Simulation summary

formula & space group & system & method & remark & result & experiment \\
\hline
trigonal Pa$_2$PrO$_6$ & P$\bar{3}$m1, No. 164 & (0001) slab & DFT (r2SCAN) & - & electron work function 3.0 eV & - \\
WO3 & P21/c & - & MPB, on r2SCAN with the gap of HSE06 & - & shortest anomalous-dispersion wavelength λ$_{min}$ of a waveguide 719 nm & - \\
orthorhombic Lu$_2$BaO$_4$ & Cmcm, No. 63 & - & PBE0 & - & high-frequency dielectric constant ε$_∞$ 3.84; wavenumber of the lowest optical phonon at the Γ point 46 cm^-1; maximum phonon frequency ω$_{max}$ at Γ (with NAC) 606 cm^-1 & - \\
trigonal CsAsTeO$_6$ & P312, No. 149 & - & hybrid DFT (HSE06) & - & formation energy per atom -1.3 eV/atom & - \\
hexagonal InAuPr & P$\bar{6}$2m, No. 189 & - & DFT (r2SCAN) & - & formation energy per atom -0.8 eV/atom & - \\
rhombohedral Pd$_5$Mg & R32, No. 155 & - & DFT (r2SCAN) & - & B$_0$ 157 GPa & - \\
tetragonal Y$_3$LiTe$_4$ & I4/mmm, No. 139 & - & r2SCAN+rVV10 & - & ΔR between polarizations at 633 nm 0 points; mean imaginary relative permittivity ε″ due to interband transitions in the 800–2500 nm range 5.2; volume-normalized absorption cross-section of a small spherical particle in water, averaged over λ = 700–1350 nm 22.4 μm² per μm³; volume-normalized absorption cross-section of a small spherical particle in water, averaged over λ = 400–700 nm 7.3 μm² per μm³ & - \\
orthorhombic Rh$_5$SrP$_2$ & Immm, No. 71 & - & DFT (r2SCAN) & - & volume per atom 16 A^3/atom & - \\
orthorhombic InPrO$_3$ & Pnma, No. 62 & - & r2SCAN+rVV10 & - & volume per atom 14 A^3/atom & - \\
tetragonal ordered Mg$_{0.75}$Cd$_{0.25}$Te & P$\bar{4}$m2, No. 115 & - & r2SCAN+rVV10 & - & shear modulus μ 13 GPa; Young's modulus 36 GPa & - \\
cubic Ga$_6$MnNd$_2$ & Fm$\bar{3}$m, No. 225 & - & r2SCAN, with independent particles & - & Im(ñ) of the film at 365 nm 3.23; film n at 365 nm 2.56 & - \\
tetragonal Ti$_2$Er$_2$O$_5$S$_2$ & I4/mmm, No. 139 & - & hybrid DFT (HSE06) & 4f levels left out & theoretical band gap 1.8 eV & band gap 1.94 eV \\
B2 AlRh & - & - & DFT-PBEsol & - & resistivity ρ at 300 K 4 μΩ cm & - \\
orthorhombic SnMgAsP & I2$_1$2$_1$2$_1$, No. 24 & temperature: 600 & Boltzmann equation in r2SCAN & - & average κ$_L$ at 600 K (BTE, r2SCAN) 6.01 W/mK; lowest principal lattice thermal conductivity at 600 K from the phonon Boltzmann equation with r2SCAN force constants 5.79 W/mK; highest-to-lowest directional ratio of lattice thermal conductivity κ$_l$ at 600 K obtained by solving the BTE with r2SCAN force constants 1.07; average frequency-normalised phonon linewidth at 600 K (Boltzmann transport, r2SCAN) 1.93 %; relative coherence contribution to the lattice thermal conductivity at 600 K (BTE, r2SCAN) 2.08 % & - \\
Ga2SbP & R3m & - & DFT (r2SCAN) & - & shear modulus μ 42 GPa; Young's modulus 104 GPa & - \\
monoclinic Gd$_5$Te$_7$ & C2/m, No. 12 & (2 0 $\bar{3}$) slab & DFT (r2SCAN) & - & surface formation energy 0.5 J/m^2 & - \\
Cu2HgSiSe3S & Cm & - & r2SCAN+rVV10 & - & r2SCAN Boltzmann-transport lattice thermal conductivity κ$_l$ along the best-conducting direction at 300 K 1.40 W/mK & - \\
MnWO4 & P2/c & temperature: 300 & Boltzmann equation in the hybrid HSE06 & without scattering by spins & average lattice thermal conductivity at 300 K from the Boltzmann transport equation (HSE06) 4.43 W/mK; lowest directional lattice thermal conductivity at 300 K from the Boltzmann transport equation with HSE06 2.73 W/mK; HSE06 Boltzmann-transport lattice thermal conductivity anisotropy (highest/lowest direction) at 300 K 2.36 & - \\
ScMg2Zn & F-43m & (331) surface & DFT (r2SCAN) & - & surface formation energy 1.1 J/m^2 & - \\
CuSbS3 & Cc & - & r2SCAN+rVV10 & - & B$_0$ 29 GPa & - \\
tetragonal Nb$_4$Ta$_4$Ti & I4/mmm, No. 139 & (1 1 0) slab & DFT (r2SCAN) & - & electron work function 4.7 eV & - \\
tetragonal MgAg$_2$GeSe$_4$ & I$\bar{4}$, No. 82 & - & r2SCANh, of the electrons alone, at long wavelengths & - & birefringence 0.033; refractive index (RI) 2.525 & - \\
tetragonal VLi$_2$F$_6$ & P4$_2$/mnm, No. 136 & - & r2SCAN+U & - & thermal-conductivity-weighted median phonon mean free path Λ$_{50}$ at 300 K (Boltzmann transport, r2SCAN with Hubbard U) 5.8 nm; four-phonon contribution to the total scattering rate of heat-carrying phonons at 300 K (BTE, r2SCAN+U) 13.4 %; increase in κ$_L$ for isotopically pure versus natural material at 300 K in r2SCAN+U 0.15 % & - \\
cubic AlMnCo$_2$ & Fm$\bar{3}$m, No. 225 & - & DFT (r2SCAN) & - & total magnetic moment per atom 1.0 μB per atom & saturation moment per atom 0.99 μB (polycrystal, 5 K, SQUID magnetometry) \\
orthorhombic V$_3$MgO$_7$ & Pnma, No. 62 & - & r2SCAN+U & - & thermal-conductivity-weighted median phonon mean free path Λ$_{50}$ at 300 K (Boltzmann transport, r2SCAN with Hubbard U) 6.0 nm; four-phonon contribution to the total scattering rate of heat-carrying phonons at 300 K (BTE, r2SCAN+U) 21.1 % & - \\
tetragonal Fe$_4$Nb$_4$Si$_7$ & I4/mmm, No. 139 & - & DFT (r2SCAN) & - & density 6.63 g/cc; decomposition energy (negative if stable) -25 meV per atom; atomization energy per atom 5.67 eV/atom; electronic density of states at the Fermi level N(E$_F$) 0.50 per eV per atom & - \\
LiPbInO4 & Imma, orthorhombic & - & hybrid DFT (HSE06) & - & volume per atom 13 A^3/atom & - \\
orthorhombic PdNiTe & Pnma, No. 62 & - & G₀W₀@r2SCAN & - & G0W0 electron lifetime at 2 eV 7.2 fs; electron λ$_{inel}$ (2 eV, G₀W₀) 3.7 nm; electron λ$_{inel}$ (5 eV, G₀W₀) 1.6 nm; quasihole lifetime at 2 eV from one-shot GW 3.8 fs; hot-hole inelastic mean free path λ$_h$ at 2 eV from one-shot GW 0.4 nm & - \\
rhombohedral ordered Ga$_{0.5}$Al$_{0.5}$Sb & R3m, No. 160 & - & hybrid DFT (HSE06) & - & theoretical minimum direct energy gap 1.00 eV; density 4.85 g/cc; decomposition energy (negative if stable) 3 meV per atom & - \\
orthorhombic CdCu$_2$SiSe$_4$ & Pmn2$_1$, No. 31 & - & DFT (r2SCAN) & - & volume per atom 22 A^3/atom & - \\
triclinic Mo$_2$GdKO$_8$ & P$\bar{1}$, No. 2 & - & r2SCAN+U & - & volume per atom 14 A^3/atom & Mo2GdKO8 (Pbcn): volume 15.51 Å³/atom (293 K, diffraction) \\
hexagonal Sc$_5$Ge$_3$ & P6$_3$/mcm, No. 193 & - & DFT (r2SCAN) & - & mean imaginary relative permittivity ε″ due to interband transitions in the 800–2500 nm range 19.8; volume-normalized absorption cross-section of a small spherical particle in water, averaged over λ = 700–1350 nm 4.2 μm² per μm³; volume-normalized absorption cross-section of a small spherical particle in water, averaged over λ = 400–700 nm 14.8 μm² per μm³ & - \\